Formula	Space group	System	experimental value	Theory	Calculated band-gap energy [eV]
AlPb2NbO6	I4mm	Amm2 chemical order, 100% hetero-pairs	-	rev-vdW-DF2	2.58
Ge2SiN4	Pm	-	-	PBE+D3(BJ)	3.05
Al3B5N8	Imm2	at 3 GPa	-	vdW-DF-C09	2.29
Y2PCl3	P4/mmm	-	-	DFT-PBE	0.00
CsScMoWO8	P3m1	-	-	HSEsol	5.30
defect chalcopyrite CdGa2Se4	-	-	band gap 2.43 eV (defect chalcopyrite, 298 K)	PBE+D3	1.46
β-Ge3N4	P63/m	started as P63/m	-	r²SCAN+D3(BJ)	2.23
trigonal Se	-	at 1 GPa	Se (hexagonal selenium, P3121) at ambient pressure: band gap 1.8 eV (quoted experimental value)	HSE06@PBE	0.87